According to DFT (PBEsol), Ga$_{4}$Al$_{2}$Sb$_{2}$PN$_{3}$ (space group Pm) has a density of states within about 0.4 eV of the Fermi level of 0.224 states/eV per atom.
According to DFT (PBEsol), V$_{2}$CSi (space group R$\bar{3}$m) has a mean Fermi velocity of 2.846 10⁵ m/s.
According to PET-OMat-S+D3(BJ) (machine-learned potential), ZrSiTe (space group P4/nmm) (+1% (100) biaxial strain) has an energy relative to the unstrained cell of 2.336 meV/atom and a mean in-plane stress, positive in tension of 1.799 GPa.
According to r2SCAN meta-GGA, a free-standing 2D crystal of AlIn$_{4}$GaTe$_{3}$Se$_{3}$ (both in-plane lattice constants changed by +0.75%) has a mean distance to the nearest neighbour of 2.598 Å, a height between the outermost atoms of 5.452 Å, a shortest distance from Ga to its first shell of neighbours of 2.526 Å and a longest distance from Ga to its first shell of neighbours of 2.727 Å.
According to HSE06 hybrid DFT, alpha-SnSe (space group Pnma) (+0.5% uniaxial strain along [100]) (remark: doubtful: the k-points may have missed a band edge, or a crossing of bands) has a calculated band gap of 1.00 eV. Measurements on unstrained SnSe (Pnma) find a band gap of 0.9 eV (approximate).
At the DFT (PBEsol) level, TlTaS$_{3}$ (space group Pnma) (+2.25% axial strain in the [100] direction) shows a volume of 22.5 Å³/atom. Experimentally, unstrained TlTaS3 (Pnma) has a volume of 22.97 Å³/atom (diffraction).
At the DFT (PBEsol) level, GaAl$_{7}$P$_{8}$ (space group Pm) (-1% axial strain in the [010] direction) shows a static dielectric constant of 10.8.
At the r2SCAN meta-GGA level, AgCu$_{2}$Sn (space group Pm) (+2.4% axial strain in the [001] direction) shows a density of states within about 0.2 eV of the Fermi level of 0.226 states/eV per atom and a uniaxial stress, positive in tension of 1.181 GPa.
According to MACE-MPA-0 (machine-learned potential), Sr$_{2}$SnTiO$_{6}$ (space group Pmm2) has a volume of 13.1 Å³/atom.
At the DFT (PBE) level, face-centered cubic Nb shows a density of states within about 0.2 eV of the Fermi level of 1.530 states/eV per atom and a mean Fermi velocity of 4.906 10⁵ m/s.
According to PET-MAD-S 1.6 (machine-learned potential), Sn$_{3}$SiGe$_{4}$ (space group P3m1) has a volume of 27.2 Å³/atom.
According to PBE+D3(BJ), InGaSSe (space group R3m) has a hole mass (harmonic mean over directions) of 0.247 m_e, a shear modulus (Hill average) of 18.35 GPa, a Young's modulus (Hill average) of 45.85 GPa, an elastic constant C11 of 83.57 GPa and an elastic constant C12 of 23.85 GPa.
According to DFT (PBE), Ti$_{3}$ZrO$_{8}$ (space group Amm2) has a volume of 12.7 Å³/atom.
According to PBE+D3(BJ), CdCl2 (space group R-3m) (+1.5% biaxial strain in the (0001) plane) has a lattice constant a of 3.916 Å, a lattice constant c of 17.20 Å, a density of 3.999 g/cm³, a mean distance to the nearest neighbour of 2.666 Å, a shortest distance from Cl to its first shell of neighbours of 2.666 Å and a longest distance from Cl to its first shell of neighbours of 2.666 Å. Measurements on unstrained CdCl2 (CdCl2 type, R-3m) find a = 3.85, c = 17.46 Å. Measurements on unstrained CdCl2 (R-3m) find a density of 4.1 g/cm³.
According to LDA (VWN), Cd3ZnF8 (space group Cmmm) has a calculated smallest direct gap of 2.655 eV.
At the r2SCAN meta-GGA level, BaHfTi$_{2}$O$_{7}$ (space group Imma) (under 8 GPa pressure) shows a longest distance from Ti to its first shell of neighbours of 2.016 Å and a change in volume of -4.066 %.